r²SCAN+rVV10 gives Cu₂VS₂ (No. 12) a net moment of 0.00 μB per atom. r²SCAN+rVV10 gives GeSb₂S₇ (No. 185) an energy of formation of -0.05 eV per atom. r²SCAN+rVV10 predicts that AgSbTe3 (R-3m) has an energy of formation of -0.07 eV per atom. r²SCAN predicts that TiTaOs₈ (No. 6) has an energy of formation of -0.10 eV per atom. r²SCAN gives the Sc₂Cr₃S₁₂ (001) surface (No. 12) (remark: may be polar) a surface energy of 0.28 J/m². r²SCAN gives the Ca₃Zn₂S₅ (101) surface (No. 62) a surface energy of 1.16 J/m². r²SCAN+rVV10 gives Hg₃BeS₄ (No. 1) a computed least direct gap of 0.12 eV. r²SCAN predicts that Y4MnFe3O12 (P21/c) has a density of 5.70 g/cm³ and an energy above competing phases of 3 meV/atom. r²SCAN gives V₃In₂Sn₅ (No. 26) (without spin polarization) an energy of formation of 0.02 eV per atom. a Pourbaix diagram (r²SCAN, with tabulated energies of ions and oxides) gives Fe₈AsS₇ (No. 99) a largest share of its atoms other than O and H that dissolve or leave as gas at pH 0 from −0.2 to 0.2 V of 100 %, a volume of the solids with oxygen that it turns into where it is least stable at pH 0 from −0.2 to 0.2 V, over its own of 0.00 and a largest driving force to decompose in water at pH 0 from −0.2 to 0.2 V of 0.51 eV per atom. r²SCAN gives Fe₃Ga₂Te₆ (No. 164) a computed band gap of 0.00 eV. r²SCAN+rVV10 predicts that Bi₃SbTe₆ (No. 11) has a volume of 35.6 Å³ per atom. r²SCAN+U gives Lu2NiCrO6 (P21/c) a largest atomic moment of 1.67 μB, a magnetisation of 0.00 T and a lead of parallel spins over the best other order of -13 meV per magnetic atom. r²SCAN predicts that Ni₃Pd₁₁Sb₂ (No. 12) (remark: the magnetic order is undecided) has a largest atomic moment of 0.86 μB, a magnetisation of 0.12 T, a size of the spin polarisation at Fermi level of 27 % and a lead of parallel spins over the best other order of 0.0 meV per magnetic atom. DD-r²SCANH with spin-orbit coupling predicts that Re₃HSe₄ (No. 2) has an excess of the least direct gap over the band gap by DD-r2SCANH of 0.17 eV. r²SCAN+rVV10 predicts that Ba3(BO3)Br3 (P-1) has a bulk modulus of 37 GPa. HSE06 predicts that LiMnO₂ (No. 59) has a computed band gap of 3.47 eV. AFQMC on the volume (with the RPA's size correction) gives AlAsO₄ (No. 113) a volume by AFQMC of 8.91 Å³ per atom, a correction by AFQMC to the volume of -0.4 % and a bulk modulus by AFQMC of 233 GPa. When AlAsO4 (P3121) is measured, the volume is 13.66 Å³/atom (diffraction). When AlAsO4 (low-quartz type, P3121) is measured, the bulk modulus is 36 GPa (single crystal, single-crystal X-ray diffraction in diamond-anvil cell). r²SCAN+rVV10 predicts that the (10-10) surface of Sc4MnCo6Si (P-3m1) has a work function of 3.56 eV. r²SCAN predicts that Au2TaF3 (P21/m) (no spin) has a volume of 17.1 Å³ per atom. r²SCAN gives Tl₂Hg₂Te₃ (No. 166) a density of 8.10 g/cm³, an energy above competing phases of 52 meV/atom, a cohesive energy of 1.92 eV/atom and a states at Fermi level of 0.09 per eV per atom. r²SCAN gives Ge₂TaO₆ (No. 5) an energy of formation of -2.20 eV per atom. r²SCAN+rVV10 gives RbScO2 (I-42d) a density of 3.61 g/cm³ and a cohesive energy of 5.63 eV/atom. HSE06 predicts that Be₄SiO₃N₂ (No. 119) has a computed least direct gap of 6.04 eV. r²SCAN gives Zn₃(PO₄)₂ (No. 2) a density of 4.44 g/cm³. In the lab, Zn3(PO4)2 (monoclinic) shows a density of 4 g/cm³ (288 K). r²SCAN+U+rVV10 gives CrC₃O₆ (No. 167) a density of 2.31 g/cm³ and an energy above competing phases of 73 meV/atom. r²SCAN predicts that YNbF₆ (No. 194) (remark: the magnetic order is undecided) has a net moment of 0.12 μB per atom. r²SCAN predicts that TbH3 (C2/m) has a volume of 8.8 Å³ per atom. r²SCAN+rVV10 gives Li₂Y₂Ge₂Mo₉O₂₄ (No. 166) an energy of formation of -2.32 eV per atom. r²SCAN gives PdRu₂O₄ (No. 6) a density of 7.90 g/cm³, an energy above competing phases of 50 meV/atom, a cohesive energy of 4.98 eV/atom and a states at Fermi level of 0.49 per eV per atom. r²SCAN gives CoPd₃Be₄ (No. 229) (without spin polarization) a volume of 10.5 Å³ per atom. r²SCAN+rVV10 predicts that BaSn₂Sb₂ (No. 166) has a net moment of 0.00 μB per atom.